{"compound": "orthorhombic ZnSc6Te2", "space_group": "Pnma, No. 62", "method": "r2SCAN", "V/N [Å3/atom]": 23}
{"compound": "triclinic MoW4O12", "space_group": "P1, No. 1", "method": "r2SCAN+U", "V/N [Å3/atom]": 13}
{"compound": "Cs2PdAs2", "space_group": "Cmcm", "method": "r2SCAN+rVV10", "V/N [Å3/atom]": 33}
{"compound": "monoclinic Hf2Te", "space_group": "C2/m, No. 12", "method": "r2SCAN+rVV10", "V/N [Å3/atom]": 24}
{"compound": "tetragonal SnPd5P", "space_group": "P4/mmm, No. 123", "method": "r2SCAN", "V/N [Å3/atom]": 16}
{"compound": "CdAs2", "space_group": "Pna21", "method": "r2SCAN", "V/N [Å3/atom]": 27}
{"compound": "monoclinic Ge5Te6", "space_group": "C2/m, No. 12", "method": "r2SCAN+D4", "V/N [Å3/atom]": 27}
{"compound": "orthorhombic SnEuLi", "space_group": "Pnma, No. 62", "method": "r2SCAN", "V/N [Å3/atom]": 26}
{"compound": "trigonal K2Fe2O7B2", "space_group": "P321, No. 150", "experiment": "volume 14.46 Å³/atom (93 K, diffraction)", "method": "r2SCAN+U", "V/N [Å3/atom]": 15}
{"compound": "α-Sr2VO4", "space_group": "I4/mmm", "experiment": "volume 13.22 Å³/atom (diffraction)", "method": "r2SCAN", "V/N [Å3/atom]": 13}
{"compound": "Al2S3", "space_group": "R-3c", "method": "r2SCAN+rVV10", "V/N [Å3/atom]": 17}
{"compound": "monoclinic Hg2Sr5", "space_group": "C2/c, No. 15", "method": "PBEsol", "V/N [Å3/atom]": 41}
{"compound": "triclinic Cu8Li", "space_group": "P-1, No. 2", "method": "r2SCAN+rVV10", "V/N [Å3/atom]": 11}
{"compound": "triclinic Sn3TiCa4Si4O20", "space_group": "P-1, No. 2", "method": "HSE06", "V/N [Å3/atom]": 12}
{"compound": "ScIr3B2", "space_group": "P6/mmm", "method": "r2SCAN", "V/N [Å3/atom]": 13}
{"compound": "SrAu2O4", "space_group": "I41/a", "experiment": "volume 13.88 Å³/atom (diffraction)", "method": "r2SCAN+U", "V/N [Å3/atom]": 14}
{"compound": "ZrGe2O6", "space_group": "Pbcn", "method": "r2SCAN", "V/N [Å3/atom]": 10}
{"compound": "ζ-Ta4C3", "space_group": "R-3m", "system": "no spin", "method": "r2SCAN", "V/N [Å3/atom]": 12}
{"compound": "ScCoSi", "space_group": "Pnma", "method": "PBEsol", "V/N [Å3/atom]": 14}
{"compound": "orthorhombic Bi2Sn3Ga2", "space_group": "Pnnm, No. 58", "method": "r2SCAN+rVV10", "V/N [Å3/atom]": 27}
{"compound": "Y2GeO5", "space_group": "C2/c", "experiment": "volume 14.09 Å³/atom (300 K, diffraction)", "method": "r2SCAN+rVV10", "V/N [Å3/atom]": 14}
{"compound": "orthorhombic lithium metahafnate", "space_group": "Cmmm, No. 65", "method": "r2SCAN", "V/N [Å3/atom]": 11}
{"compound": "monoclinic TiGe2O6", "space_group": "C2/c, No. 15", "method": "r2SCANh", "V/N [Å3/atom]": 13}
{"compound": "orthorhombic ZnErRbSe3", "space_group": "Cmcm, No. 63", "method": "r2SCAN", "V/N [Å3/atom]": 28}
{"compound": "orthorhombic NiFe2B", "space_group": "Pnma, No. 62", "method": "r2SCAN", "V/N [Å3/atom]": 10}
{"compound": "CuAlSeS", "space_group": "I212121", "method": "r2SCAN+rVV10", "V/N [Å3/atom]": 20}
{"compound": "orthorhombic Ta3O7F", "space_group": "Cmmm, No. 65", "method": "r2SCANh", "V/N [Å3/atom]": 12}
{"compound": "orthorhombic Ag2CaGeSe4", "space_group": "I222, No. 23", "method": "r2SCAN+rVV10", "V/N [Å3/atom]": 24}
{"compound": "La5CoIn2", "space_group": "Pbam", "method": "r2SCAN", "V/N [Å3/atom]": 32}
{"compound": "Y3Si4", "space_group": "Cmcm", "method": "r2SCAN+rVV10", "V/N [Å3/atom]": 20}
{"compound": "cubic ZrLa3O", "space_group": "Pm-3m, No. 221", "method": "r2SCAN+rVV10", "V/N [Å3/atom]": 26}
{"compound": "LaZrTa3O11", "space_group": "C2", "method": "r2SCAN", "V/N [Å3/atom]": 13}